First-principles data

PBE0@PBE gives OICl in R-3 a calculated band gap of 2.81 eV.

r2SCAN meta-GGA gives a two-dimensional crystal of Al₂SeS (-0.75% biaxial strain in its plane) a calculated smallest direct gap of 3.098 eV.

GW (G0W0 from PBE) predicts that YAl4BN6 in P3m1 (at 12 GPa) has a calculated smallest direct gap of 3.901 eV.

r²SCAN+rVV10 predicts that SnO in Pmn2₁ (remark: doubtful: it includes the strain energy of another functional's geometry) has an energy relative to the Cmc21 structure of -51.59 meV/atom.

r²SCAN+D3(BJ) predicts that W₄Se₇Te in Pm (+0.8% biaxial strain in the (001) plane) has a longest distance from Te to its first shell of neighbours of 2.710 Å and a strain normal to the (001) plane of -0.342 %.

PBE+D3(BJ) gives BiSbTe3 in R-3m (R-3m order with 33% unlike pairs) (remark: doubtful: the gap is so narrow that the bands may be crossed or inverted) a calculated band gap of 0.07 eV.

DFT (PBE) gives CdMnS₂ in Cm (+2.4% uniaxial strain along [100], other dimensions held) a mean distance to the nearest neighbour of 2.456 Å, a shortest distance from Cd to its first shell of neighbours of 2.554 Å and a longest distance from Cd to its first shell of neighbours of 2.584 Å.

GW (G0W0 from PBE) predicts that tetragonal BaTiO₃ (+1% biaxial strain in the (100) plane, other dimensions held) has a calculated band gap of 3.34 eV. When unstrained BaTiO3 (P4mm) is measured, the band gap is 3.2 eV.